LDA predicts that Ti₃Ir₂Pt (P4/mmm) (biaxially strained by -1.2% in the (001) plane) has a cell volume per atom of 14.3 Å³/atom.
HSE06 gives stannite Cu₂HgGeTe₄ a cell volume per atom of 28.8 Å³/atom.
PBEsol gives RbLaS₂ (R3m) a cell volume per atom of 29.9 Å³/atom. Experiment gives RbLaS2 (R-3m) a volume of 30.54 Å³/atom (293 K, diffraction).
HISS predicts that Pb₂SnSTe₂ (P3m1) (pressure: 1.5 GPa) has a cell volume per atom of 29.9 Å³/atom.
PET-OMat-S+D3(BJ) (machine-learned potential) predicts that ordered W₀.₅Mo₀.₅S₂ (P-6m2) has a cell volume per atom of 17.6 Å³/atom.
HSE06 predicts that TaAu (P4/mmm) has a cell volume per atom of 17.3 Å³/atom.
PBEsol predicts that ZnMgPtSb (F-43m) has a cell volume per atom of 17.9 Å³/atom.
r2SCAN predicts that CaHgC4N4S4 (I-4) has a cell volume per atom of 20.2 Å³/atom.
r2SCAN predicts that TiRuFeGe (F-43m) (uniaxial [001] strain of -1.5%) has a cell volume per atom of 12.8 Å³/atom.
PBEsol gives ordered Na₀.₅Li₀.₅AuF₄ (C2/m) (biaxially strained by +2.4% in the (001) plane) a cell volume per atom of 14.9 Å³/atom.
r2SCAN gives MgBeSi₂As₄ (I-4) a cell volume per atom of 21.2 Å³/atom.
MACE-MPA-0 (machine-learned potential) gives HfNiCu (I4mm) a cell volume per atom of 14.9 Å³/atom.
TPSS gives InAl₂Sb₃ (I-4m2) a cell volume per atom of 31.7 Å³/atom.
PBEsol predicts that NH₄At (Imm2) has a cell volume per atom of 16.9 Å³/atom.
HSE06 predicts that Pb₃CdSn₂Te₆ (Amm2) has a cell volume per atom of 32.8 Å³/atom.
PET-OMat-S (machine-learned potential) predicts that ordered In₀.₅Ga₀.₅P₀.₅Sb₀.₅ (P3m1) has a cell volume per atom of 28.4 Å³/atom.
HSE06 predicts that SrMg2P2 (I4/mmm) has a cell volume per atom of 22.5 Å³/atom.
vdW-DF3-opt1 predicts that ZrSe₂Cl₂ (C2/m) has a cell volume per atom of 24.2 Å³/atom.
GAM gives Hg3ZnTe4 (Pm) a cell volume per atom of 37.5 Å³/atom.
PBEsol predicts that BaPdO₃ (P6₃mc) (uniaxial [11-20] strain of -2.4%) has a cell volume per atom of 14.6 Å³/atom.
PET-OMat-S (machine-learned potential) gives Sr₅AsP₇ (Cm) a cell volume per atom of 26.5 Å³/atom.
rev-vdW-DF2 predicts that body-centered cubic TeF₆ (remark: doubtful: two programs disagree under rev-vdW-DF2) has a cell volume per atom of 19.5 Å³/atom.
HSE06 predicts that WC-type ZrTe (uniaxial [11-20] strain of -1.5%) has a cell volume per atom of 23.6 Å³/atom. Experimentally, unstrained ZrTe (P-6m2) has a volume of 23.63 Å³/atom (diffraction).
MS-PBEl predicts that HfSe (P63/mmc) has a cell volume per atom of 18.9 Å³/atom.
Stillinger-Weber (force field) predicts that Hg₆SeTe₅ (P-4m2) has a cell volume per atom of 32.7 Å³/atom.
PET-OMat-S (machine-learned potential) predicts that ordered In₀.₂₅Ga₀.₇₅N (Pmm2) has a cell volume per atom of 12.8 Å³/atom.
r2SCAN gives TaV₃Mo₄ (Pmmm) a cell volume per atom of 14.9 Å³/atom.
SevenNet-0 (machine-learned potential) gives LaY₄Cd (P4/mmm) a cell volume per atom of 31.5 Å³/atom.
r2SCAN+SOC gives YZr₂N₃ (P-3m1) a cell volume per atom of 12.8 Å³/atom.
OFR2 gives Zr₅TaC₂N₄ (P-6m2) a cell volume per atom of 12.0 Å³/atom.
SCAN0 gives Rb2TiCl4Br2 (I4/mmm) (+1.6% biaxial strain in the (001) plane) a cell volume per atom of 29.3 Å³/atom.
PET-OMAD-S+D3(BJ) (machine-learned potential) gives Al5AsSb4 (Imm2) a cell volume per atom of 26.9 Å³/atom.